With PBEsol, we obtain for BiAu2 (space group P6_3/mmc) (1.5 GPa) a volume per atom of 21.0 A^3/atom. When BiAu2 (Fd-3m) at ambient pressure is measured, the volume is 20.87 Å³/atom (diffraction).

Calculations on GaInSeTe (space group Fmmm) (uniaxial strain ε = +1.2% along [100]) with PBE yield a volume per atom of 29.4 A^3/atom.

With PBE, we obtain for In3HfN4 (space group Pm-3m) a volume per atom of 13.1 A^3/atom.

Calculations on Zn4As2Se (space group P-6m2) with r2SCAN yield a volume per atom of 23.8 A^3/atom.

With PBEsol, we obtain for TiWAl6 (space group C2/m) (+3% uniaxial strain along [010]) a volume per atom of 15.3 A^3/atom.

With PBEsol, we obtain for Sn2GeSiO8 (space group Pm) ((001)-plane biaxial strain: -1.5%) a volume per atom of 10.2 A^3/atom.

Calculations on Sn4AuIn4Ag (space group C2) ((010)-plane biaxial strain: +0.8%) with PBEsol yield a volume per atom of 24.7 A^3/atom.

Calculations on ZnCsBr3 (space group P6_3/mmc) with PET-OMat-S (machine-learned potential) yield a volume per atom of 34.3 A^3/atom.

Calculations on Au3Ni5 (space group I4/mmm) ((110)-plane biaxial strain: -2%) with SevenNet-0 (machine-learned potential) yield a volume per atom of 13.6 A^3/atom.

Calculations on MgZnSe2 (space group R-3m) (at 1.5 GPa) with PET-MAD-S 1.6 (machine-learned potential) yield a volume per atom of 19.3 A^3/atom.

With PBEsol, we obtain for AgAlTe2 (space group I-42d) a volume per atom of 29.9 A^3/atom. In the lab, it shows a volume of 29.31 Å³/atom (diffraction).

With PET-OMAD-S+D3(BJ) (machine-learned potential), we obtain for HgCd3Te4 (space group P3m1) ((0001)-plane biaxial strain: +0.5%) a volume per atom of 33.2 A^3/atom.

With PBE+D3(BJ), we obtain for CuAgAs2Se2 (space group Pmn2_1) a volume per atom of 23.4 A^3/atom.

With vdW-DF-cx, we obtain for ZnCdSe2 (space group R3m) a volume per atom of 25.4 A^3/atom.

With PET-OMAD-S (machine-learned potential), we obtain for AlScN2 (space group C2) a volume per atom of 9.8 A^3/atom.

Calculations on MoNaO2 (space group R-3m) ((0001)-plane biaxial strain: -1.2%) with PBEsol yield a volume per atom of 10.1 A^3/atom.